Tl2InCrI6 in R-3 | r²SCAN | atomic volume: 40.8 Å3/atom
LaMo2Ru2Si2 in No. 65 | r²SCAN | atomic volume: 17.4 Å3/atom
Pt4SiBi2 in No. 129 | r2SCAN+rVV10 | atomic volume: 20.5 Å3/atom
LuAuGe in P63mc | r²SCAN | atomic volume: 19.9 Å3/atom; vs lab value: volume 19.68 Å³/atom (diffraction)
ice XI (H2O) | r²SCAN | atomic volume: 10.1 Å3/atom; vs lab value: volume 10.72 Å³/atom (diffraction)
ThMo2O8 in I4/m | r²SCAN | atomic volume: 19.1 Å3/atom; vs lab value: ThMo2O8 (Pbca): volume 16.53 Å³/atom (diffraction)
Li3MoO4 in No. 7 | r2SCAN+U | atomic volume: 9.2 Å3/atom
La3Zn4I in R-3m | r²SCAN | atomic volume: 26.6 Å3/atom
LaPd6In8Pb2 in I4/mmm | r²SCAN | atomic volume: 21.4 Å3/atom
CaIr2In7 in I4/mmm | r²SCAN | atomic volume: 22.8 Å3/atom
Tl6Si2O7 in No. 148 | LDA | atomic volume: 20.7 Å3/atom
Na2PbBi in No. 225 | r2SCAN+rVV10 | atomic volume: 27.3 Å3/atom
ZnIn2SeS3 in P21/m | r²SCAN | atomic volume: 24.2 Å3/atom
AsI3 in R-3 | HSE06+D3 | atomic volume: 35.7 Å3/atom; vs lab value: volume 40.19 Å³/atom (diffraction)
K2CoIO6 in No. 146 | r2SCAN+rVV10 | atomic volume: 13.7 Å3/atom
V2Pd in P4/nmm | r²SCAN | atomic volume: 13.9 Å3/atom
LiPt2Bi3 in No. 42 | PBE | atomic volume: 23.1 Å3/atom
Zr3Sb in No. 223 | r2SCAN+rVV10 | atomic volume: 21.9 Å3/atom
KNaMg2F6 in No. 107 | r²SCAN | atomic volume: 12.2 Å3/atom
Rb2LiAlH6 in No. 225 | r2SCAN+rVV10 | atomic volume: 12.9 Å3/atom
MgPt2Al2 in No. 164 | PBEsol | atomic volume: 16.6 Å3/atom
GaTh3Se3 in No. 221 | r2SCAN+rVV10 | atomic volume: 29.8 Å3/atom
NiSbTe in No. 156 | PBE | atomic volume: 23.0 Å3/atom
Cs2CdTiSe4 in No. 44 | r²SCAN | atomic volume: 36.7 Å3/atom